With PBEsol, we obtain for Ta4Hf5 [P-3m1, No. 164] a formation energy of 0.2 eV per atom.
With r2SCAN, we obtain for MgAgAlSe3 [Cm, No. 8] (Cm order with 57% unlike pairs) a formation energy of -0.9 eV per atom.
With LDA, we obtain for LaHg2Zn [Fm-3m, No. 225] a formation energy of -0.4 eV per atom.
Calculations on Cu4Pd3Sn3 [P3m1, No. 156] with LAK (remark: doubtful: it includes the strain energy of another functional's geometry) yield a formation energy of 0.1 eV per atom.
With vdW-DF, we obtain for NbPt6Sn [P4/mmm, No. 123] a formation energy of -0.4 eV per atom.
Calculations on Cu2Ge2PBi3 [C2] with HSE06 (remark: doubtful: it includes the strain energy of another functional's geometry) yield a formation energy of 0.1 eV per atom.
Calculations on MnPt7 [R-3m, No. 166] with LDA (remark: doubtful: it includes the strain energy of another functional's geometry) yield a formation energy of -0.1 eV per atom.
With AM05, we obtain for ordered ZrPtSi0.25Ge0.75 [Pm, No. 6] (remark: doubtful: it includes the strain energy of another functional's geometry) a formation energy of -1.1 eV per atom.
With LDA, we obtain for GeBi2S4 [I-4m2, No. 119] a formation energy of -0.3 eV per atom.
Calculations on MnNi7 [P-6m2, No. 187] with r2SCAN yield a formation energy of -0.1 eV per atom.
Calculations on Pd3Ge [P63/mmc, No. 194] with vdW-DF-cx (remark: doubtful: it includes the strain energy of another functional's geometry) yield a formation energy of -0.4 eV per atom.
Calculations on USbSe [P4/nmm] with PBEsol yield a formation energy of -0.7 eV per atom.
With TM, we obtain for Bi5SiS5 [C2/m, No. 12] (remark: doubtful: it includes the strain energy of another functional's geometry) a formation energy of -0.2 eV per atom.
Calculations on Pb3GeSe4 [R-3m, No. 166] with rVV10 yield a formation energy of -0.3 eV per atom.
Calculations on W2TiVO8 [Cmmm, No. 65] with PBEsol (remark: not the ground state; doubtful) yield a formation energy of -2.4 eV per atom.
Calculations on LiSb3O8 [C2/m, No. 12] with PBEsol yield a formation energy of -1.3 eV per atom.
With SCAN, we obtain for Ge2S5 [C2/m, No. 12] a formation energy of 0.0 eV per atom.
Calculations on Cd3HfRh8 [P3m1, No. 156] with r²SCAN+rVV10+SOC yield a formation energy of -0.2 eV per atom.
With r²SCAN+rVV10, we obtain for La2SnBr2 [R-3m] a formation energy of -1.8 eV per atom.
Calculations on Cs2FeF5 [P4/mmm, No. 123] with HSE06 yield a formation energy of -2.8 eV per atom.
With optB88-vdW, we obtain for Rh6Pt [C2/m, No. 12] (remark: doubtful: it includes the strain energy of another functional's geometry) a formation energy of 0.0 eV per atom.
Calculations on TiRhCoCu [Pmmm, No. 47] with MACE-MPA-0 (machine-learned potential) yield a formation energy of -0.4 eV per atom.
With HSE06, we obtain for Mn2BiSb3 [Fmm2, No. 42] (remark: doubtful: it includes the strain energy of another functional's geometry) a formation energy of 0.0 eV per atom.
With PBEsol+D3(BJ), we obtain for BaGe3O4 [P-62c, No. 190] (remark: doubtful: it includes the strain energy of another functional's geometry) a formation energy of -1.8 eV per atom.
With PET-OMAD-S (machine-learned potential), we obtain for B2Al3N4P [I-4m2, No. 119] a formation energy of -1.0 eV per atom.
With r2SCAN, we obtain for Mg2Ir4InGe3 [P-4m2] a formation energy of -0.3 eV per atom.
With r²SCAN+D3(BJ), we obtain for C8H4F2O2 [C2/c, No. 15] a formation energy of -0.4 eV per atom.
Calculations on BaSrMg2Ag2 [Cmcm] with PBEsol yield a formation energy of -0.2 eV per atom.
Calculations on PdCuSn6 [P-1] with HSE06 yield a formation energy of 0.0 eV per atom.
With rVV10, we obtain for C10H10O4Te2 [P-1] a formation energy of -0.3 eV per atom.
Calculations on UAsSe [I4/mmm] with SevenNet-l3i5 (machine-learned potential) yield a formation energy of -1.0 eV per atom.
With PBEsol, we obtain for cubic perovskite BaMoO3 [Pm-3m] a formation energy of -2.6 eV per atom. Experiment gives it a formation enthalpy of -1227 kJ/mol (give or take 0.031, at 298 K, by bomb calorimetry and emf).